Compound; Space group; Case; Functional; Remark; E_vac − E_CBM [eV]; expt.
ordered Mg0.25Zn0.75S0.5Se0.5; P3m1; (11-20) facet, slab thickness = 4.0 Å; PBEsol+D3; -; 2.87; -
BiS3Sb; R3m; 2D slab, N = 2 layers; DFT-LDA; doubtful; 5.47; -
SrAgSeF; P4/nmm; (100) surface, 10.5 Å film; GGA-PBE; -; 3.12; -
Pb4Se4SnTe; R3m; (11-20) facet, slab thickness = 6.5 Å; WC; -; 4.02; -
WMoTe4; Pmmn; sheet, 2 layers; HSE06@PBE; -; 3.42; -
phenacite-type Ge3N4; -; (0001) facet, slab thickness = 7.7 Å; HSE06@PBE; -; 4.74; -
monoclinic GaInO3; C2/m; (001) facet, slab thickness = 11.8 Å; GGA-PBE; -; 5.95; -
In3GaAlSb5; R3m; (11-20) surface, 9.0 Å film; GGA-PBE; -; 3.86; -
ZrSe2; -; sheet; GGA-PBEsol; -; 5.20; -
BaTe; -; slab cut parallel to the (110) plane, ~10 Å thick, outermost Ba replaced by Cd; revTPSS; -; 5.23; -
monoclinic InSe; C2/m; 2D slab, N = 3 layers; HSE06@PBE; -; 3.89; InSe (layered, R3m): electron affinity = 4.45 eV (few layers)
CaMgS2; R-3m; (11-20) surface, 3.8 Å film; HSE06@PBE; -; 2.17; -
rutile SnO2; P42/mnm; (100) surface, 9.7 Å film; r²SCAN; -; 6.28; SnO2 (P42/mnm): electron affinity = 4.8 eV
A-type O3Y2; P-3m1; (0001) facet, slab thickness = 11.6 Å; GGA-PBEsol; -; 2.21; O3Y2 (Ia-3): electron affinity = 1.84 eV
S2Zr; P63mc; 2D slab, layer count 1; r2SCAN+rVV10; -; 5.32; -
trigonal Te; P3121; (0001) surface, 6.0 Å film; SCAN; -; 5.30; Te (P3121): electron affinity = 4.6 eV
ordered AlTe0.5Se0.5; -; As-for-Te substitution (site 3 of 3) in a sheet, doped with 16.7% arsenic; r²SCAN; -; 5.12; -
C2InV; R3m; (11-20) facet, slab thickness = 8.5 Å; revPBE; -; 3.74; -
O2Zr; C2/m; (100) facet, slab thickness = 12.6 Å; GGA-PBEsol; -; 2.88; O2Zr (phase not stated): electron affinity = 2.5 eV
α-GaHO2; Pnma; (010) facet, slab thickness = 6.0 Å; GGA-PBEsol; -; 4.41; -
ordered Ge0.5Si0.5O2; Cmmm; (100) facet, slab thickness = 6.1 Å; HSE06@PBE; -; 4.41; -
SSb2SeTe; R3m; 2D slab, N = 2 layers; r2SCAN+rVV10; doubtful; 4.51; -
alpha-cristobalite SiO2; P41212; (001) surface, 7.0 Å film; GGA-PBEsol; -; 4.56; SiO2 (amorphous): electron affinity = 0.9 eV (298 K)
GaPO4; I-4; (100) surface, 4.9 Å film; GGA-PBE; -; 5.05; -